Formula & Space group & System & measured & Method & Remark & Net moment [μB per atom] \\
\hline
calcite-type VBO3 & R-3c & +1.2% biaxial strain in the (0001) plane & unstrained VBO3 (R-3c): saturation moment per atom 0.362 μB (single crystal, static magnetisation) & PBE & - & 0.4 \\
NiO & Fm3̄m & (001) in-plane biaxial strain of +0.75% & - & LDA & not the ground state & 0.0 \\